La3Au3Sb4 (I-43d): calculated and measured properties

Direct gap
- calculated, evGW@r²SCAN: 1.14 eV
- calculated, PBE: 0.69 eV
- calculated, GW (G₀W₀@r²SCAN): 1.05 eV
- calculated, PBEsol: 0.74 eV
- calculated, WC: 0.66 eV
- calculated, ωB97X: 4.46 eV
- calculated, LMBJ: 0.77 eV
- calculated, r²SCAN+rVV10: 0.85 eV
- calculated, GW (G₀W₀@HSE06): 1.18 eV
- calculated, HSE06: 1.03 eV
- calculated, r²SCAN+D4: 0.84 eV
- calculated, r2SCAN: 0.83 eV
- lab: 0.7 eV (smallest direct gap, polycrystal, optical reflectivity)

Band gap
- calculated, PBEsol: 0.57 eV
- calculated, r²SCAN+D4: 0.76 eV
- calculated, WC: 0.53 eV
- calculated, G0W0 with spin-orbit coupling: 0.77 eV
- calculated, HSE06: 0.91 eV
- calculated, PBE: 0.59 eV
- calculated, TASK: 0.90 eV
- calculated, GW (G₀W₀@HSE06): 1.11 eV
- calculated, evGW@r²SCAN: 1.07 eV
- calculated, LMBJ: 0.70 eV
- calculated, r2SCAN: 0.76 eV
- calculated, ωB97X: 4.40 eV
- calculated, r²SCAN+rVV10: 0.75 eV
- lab: 0.15 eV (polycrystal, optical reflectivity)